Calculated properties

When pyrite-type NiSe2 is calculated with PBE0 (remark: in its own antiferromagnetic order), the net magnetization is 0.0 μB per atom.
We ran HSE06+D3 on Sc3CrO6 (R-3) (remark: in its own antiferromagnetic order) and found that its net magnetization is 0.0 μB per atom.
We ran r2SCAN+D4 on full-Heusler Ru2VGe and found that its net magnetization is 0.2 μB per atom.
We ran SCAN on T′-Nd2CuO4 (I4/mmm) (remark: in its own antiferromagnetic order; 4f moments left out) and found that its net magnetization is 0.0 μB per atom.
We ran revPBE+D3 on CeIn3 intermetallic (Pm-3m) (remark: in its own antiferromagnetic order) and found that its net magnetization is 0.0 μB per atom.
Experimentally, SmRh2 (Fd-3m) has a saturation moment per atom of 0.177 μB (cubic Laves). When C15 SmRh2 is calculated with BLYP (remark: 4f moments left out), the net magnetization is 0.0 μB per atom.
When lanthanum silicide (La3Si2) (P4/mbm) is calculated with DFT (r2SCAN), the net magnetization is 0.1 μB per atom.
As measured, Co2TiGa (Fm-3m) has a saturation moment per atom of 0.188 μB (L2_1). We ran DFT (r2SCAN) on Heusler Co2TiGa (remark: in its own antiferromagnetic order) and found that its net magnetization is 0.0 μB per atom.
When cerium boride (CeB4) (P4/mbm) is calculated with vdW-DF3-opt2, the net magnetization is 0.0 μB per atom.
When pyrite-type NiS2 (Pa-3) is calculated with r2SCANh (remark: in its own antiferromagnetic order), the net magnetization is 0.0 μB per atom.
As measured, EuIn2As2 (P63/mmc) has a saturation moment per atom of 1.4 μB (hexagonal, single crystal, in a saturating field, 5 K, SQUID magnetisation). When europium indium arsenide (EuIn2As2) (P6_3/mmc) is calculated with RPBE, the net magnetization is 1.4 μB per atom.
We ran DFT-PBE on GdIn3 (Pm-3m) (remark: in its own antiferromagnetic order) and found that its net magnetization is 0.0 μB per atom.
We ran PBE0 on manganese niobium oxide (Mn4Nb2O9) (P-3c1) (remark: in its own antiferromagnetic order) and found that its net magnetization is 0.0 μB per atom.
When cesium cerium cadmium selenide (CsCeCdSe3) (Cmcm) is calculated with HSE06+D3 (remark: in its own antiferromagnetic order), the net magnetization is 0.0 μB per atom.
When LaVI5O16 (P2_1/c) is calculated with BLYP, the net magnetization is 0.0 μB per atom.
We ran HSEsol on A15 Nb3Pb and found that its net magnetization is 0.2 μB per atom.